Calculated properties

LiAgF4 (001) surface [P21/c, #14], 4.0 Å film
functional: HSE06@PBE
calculated Eg (direct): 3.753 eV

HfTiAs2Br2 [Pm, #6], 2D sheet, 2 layers
functional: PBE+D3(BJ)
calculated Eg (direct): 0.623 eV

sodium bismuth sulfide [R-3m, #166]
functional: PBE
calculated Eg (direct): 1.643 eV
experiment: NaBiS2 (alloy, Fm-3m): band gap = 1.4 eV (nanostructure, optical absorption)

HgZnSSe (11-20) surface [P3m1, #156], 4.0 Å film
functional: HSE06
calculated Eg (direct): 3.082 eV

aluminum oxide (11-20) surface [R-3, #148], 7.3 Å film
functional: PBE
calculated Eg (direct): 3.529 eV
experiment: bulk Al2O3 (α, R-3c): band gap = 8.8 eV (direct)

β-indium monoselenide, 2D sheet, 1 layer
functional: PBE+D3(BJ)
calculated Eg (direct): 1.662 eV
experiment: bulk InSe (P63/mmc): band gap = 1.28 eV

BiSb3Te6 [Cm], sheet, 2 layers
functional: LDA
calculated Eg (direct): 0.463 eV
experiment: bulk BiSb3Te6 (alloy, R-3m): band gap = 0.17 eV (FTIR absorption edge)

ordered Mg0.6Zn0.4O (110) surface [I4/mmm, #139], 8.5 Å film
functional: WC
calculated Eg (direct): 2.348 eV